Simulation summary

Formula & Space group & System & Functional & Remark & Mean atomic volume [A^3/atom] & measured \\
\hline
monoclinic beryllium lead mercury selenide (BePbHgSe₃) & Cm, no. 8 & - & MACE-MPA-0 (machine-learned potential) & - & 27.9 & - \\
orthorhombic tridymite (SiO₂) & C222₁, no. 20 & +0.8% equibiaxial strain in (010) & non-SCC DFTB (tight binding) & - & 14.1 & unstrained SiO2 (C2221): volume 15.08 Å³/atom (diffraction) \\
hexagonal NbMoSeTe₃ & P6̄m2, no. 187 & uniaxial strain ∥ [11̄00]: -2.25% & BEEF-vdW & - & 26.0 & - \\
SbNO2F6 & Cmmm & at 4 GPa & HSE06+D3 & doubtful: two programs disagree under rev-vdW-DF2 & 12.0 & - \\
tetragonal Au-Cd compound Au₃Cd & I4/mmm, no. 139 & uniaxial strain ∥ [110]: +2% & LDA & - & 17.2 & unstrained Au3Cd (P4/mmm): volume 17.46 Å³/atom (diffraction) \\
NaHg2AlS4 & I-42m & - & PET-OMat-S (machine-learned potential) & - & 25.0 & - \\
Cu10AlPt & P-62m & - & PBEsol & - & 11.9 & - \\
trigonal Hg₄Zn₂S₃Te₃ & P3m1, no. 156 & at 3 GPa & PBEsol & - & 26.3 & - \\
stannite Cu₂HgGeS₄ & - & - & r2SCAN+D3(BJ)+SOC & - & 19.5 & volume 19.84 Å³/atom (diffraction) \\
orthorhombic scandium bismuth selenide (Sc₄BiSe₃) & Pmmm, no. 47 & uniaxial strain ∥ [010]: +1.2% & HSE06 & - & 22.0 & - \\
Co4Pt3Ni & Immm & - & r2SCAN & - & 12.7 & - \\
Al8P5Sb3 & Amm2 & - & HSE06 & - & 23.5 & - \\
Gd2CrO6 & I-42m & - & r2SCAN & - & 14.1 & - \\
cubic lithium niobium oxide (Li₃NbO₄) & I4̄3m, no. 217 & - & r2SCAN+SOC & - & 9.2 & volume 9.30 Å³/atom (295 K, diffraction) \\
chalcopyrite-type ZnGeP₂ & - & uniaxial strain ∥ [110]: +2% & r2SCAN & - & 20.1 & unstrained ZnGeP2 (I-42d): volume 20.05 Å³/atom (diffraction) \\
WNb2S4Se2 & P3m1 & +4.5% biaxial strain in the (0001) plane & rev-vdW-DF2 & - & 21.7 & - \\